First-principles data

[PBE] (101̄0)-oriented Mg₃Li₂Au surface (space group No. 164), 16.1 Å slab: work function = 2.66 eV
[PBEsol] Co3Pd (space group Imm2): density of states within about 0.2 eV of the Fermi level = 0.896 states/eV per atom, mean Fermi velocity = 3.400 10⁵ m/s, spin polarisation near the Fermi level = -69.30 %, largest spin moment on one atom = 1.855 μB
[PBE] YPtGa₃ (space group No. 119): density of states within about 0.4 eV of the Fermi level = 0.385 states/eV per atom
[HSE06] (112̄0)-oriented Mg₄SiGe surface (space group No. 166), 6.7 Å slab (remark: doubtful: the step to a band edge, which was taken from another method's bands, may not hold here): calculated band gap = 0.00 eV
[PBEsol] MgTaN2, (110) film, about 9 Å thick ({100} on the underlying cubic axes), with Zn for the outermost Mg: calculated band gap = 0.00 eV
[PBEsol] Mg₃ZnSe₄ (space group No. 221): bulk modulus = 69 GPa
[PET-OMat-S (machine-learned potential)] PbSi₅C₆ (space group No. 156), neutral V_C (site 3 of 6), 36-atom cell, chemical potentials of the pure elements: formation energy = 2.42 eV
[LDA] Cs₃KPb₂O₆ (space group No. 6) (remark: doubtful): hole mass (harmonic mean over directions) = 2.279 m_e
[MS2] Al (space group Fm-3m), (001) surface, 10.0 Å film (remark: doubtful: it includes the strain energy of another functional's geometry): surface energy = 1.09 J/m² [measured: Al (fcc, Fm-3m): mean surface energy = 1.14 J/m²]
[r2SCAN] (110)-oriented AuIn surface (space group No. 123), 10.7 Å slab (remark: doubtful: it includes the strain energy of another functional's geometry): surface energy = 0.44 J/m²
[PBEsol] SrLa, thin film exposing the (112̄0) face, ≈12 Å thick, Sr → Ba substitution at the outermost Sr sites: work function = 2.35 eV
[r2SCAN] rocksalt TiC (space group No. 225), Ta_Ti, 1 out of 16: substitution energy = -0.04 eV
[MS2] (112̄0)-oriented epsilon-Fe surface, 7.3 Å slab (remark: doubtful): work function = 4.65 eV [measured: Fe (Im-3m): work function = 4.5 eV (approximate value)]
[PET-OMat-S (machine-learned potential)] Zn₂SnGeN₄ (space group No. 7): formation energy = -0.11 eV per atom
[SevenNet-l3i5 (machine-learned potential)] HfZrN2 (space group P-3m1), Bi substituting for Hf, 1 in 8: substitution energy = 6.77 eV
[HSE06] MgPbO₃ (space group No. 161): calculated widest gap near the Fermi level = 2.038 eV, calculated gap between filled and empty levels = 2.038 eV
[PBEsol] SrNi2As2 (space group I4/mmm), (101) surface, 11.4 Å film: density of states within about 0.2 eV of the Fermi level = 0.615 states/eV per atom
[PBE+D3(BJ)] CrMn3O8 (space group R-3m): lattice constant a = 5.760 Å, lattice constant c = 13.63 Å, density = 4.385 g/cm³, mean distance to the nearest neighbour = 1.914 Å, mean spacing of the layers = 4.544 Å
[WC] (100)-oriented anti-rutile Ti₂N surface, 12.4 Å slab: work function = 2.45 eV
[LDA] (0001)-oriented corundum V₂O₃ surface, 7.1 Å slab: net magnetic moment = 0.00 μB per atom
[r2SCAN+rVV10] (010)-oriented MgCdZn₂O₄ surface (space group No. 38), 12.0 Å slab: work function = 5.45 eV
[revPBE] zinc-blende CdTe (space group F-43m), (110) surface, 11.7 Å film: electron affinity = 3.80 eV [measured: CdTe (F-43m): electron affinity = 4.28 eV]
[PBEsol] VS2 (space group P-3m1), sheet, 1 layer: work function = 5.50 eV
[r2SCAN] HfCoNiSi₂ (space group No. 119): density of states within about 0.2 eV of the Fermi level = 0.374 states/eV per atom, spin polarisation near the Fermi level = 4.50 %, largest spin moment on one atom = 0.916 μB